Compound; Symmetry; Case; Method; Remark; Result; observed
Ag3SBr; R32; -; DFT-PBEsol; doubtful: the gap is so narrow that the bands may be inverted; harmonic mean of the directional hole effective masses 1.129 m_e; -
bcc In; -; -; DFT (r2SCAN); -; "average DOS within approximately ±0.2 eV of the Fermi level 0.445 states/eV per atom; average electron speed at the Fermi level 15.87 10⁵ m/s; single-crystal elastic constant C11 37.63 GPa; single-crystal elastic constant C12 43.15 GPa; single-crystal elastic constant C44 6.41 GPa"; -
SrCaZr2O6 (strontium calcium zirconium oxide); Cmmm; at the lattice parameters of BaCaZr2O6; DFT-PBEsol; -; conduction-band effective mass 0.53 m_e; -
TiSiC2; P-6m2; -; DFT (LDA); -; V/N 10.9 Å³/atom; -
Zn2SSe; R3m; 2 GPa; PBE+D3; -; harmonic mean of the directional hole effective masses 0.298 m_e; -
LiTaO3 (lithium tantalum oxide); Pnma; -; DFT-PBE; -; E_form -2.62 eV per atom; LiTaO3 (hexagonal, R3c): formation enthalpy -1419.2 kJ/mol (298 K)
rocksalt RbI; Fm-3m; 1.5 GPa; DFT-PBEsol; -; computed bandgap energy 4.01 eV; RbI (rocksalt, Fm-3m) at ambient pressure: band gap 6.1 eV
TaGe (tantalum germanide); F-43m; 4 GPa; DFT-PBEsol; -; V/N 23.2 Å³/atom; -
Mn2NiTeO6; P21/c; -; DFT (r2SCAN); -; largest single-site spin moment (m_max) 4.540 Bohr magnetons; -
VLi3Te3S; R3m; -; r²SCAN+SOC; -; computed direct band gap 1.406 eV; -
Zn7S4Se3; R3m; (0001)-plane biaxial strain: +1.6%; MACE-MPA-0 (machine-learned potential); -; V/N 22.2 Å³/atom; -
CoNiSi2 (cobalt nickel silicide); Pmc21; +3% equibiaxial strain in (010), other strain components zero; DFT-PBE; doubtful; energy relative to the unstrained structure 25.94 meV atom⁻¹; -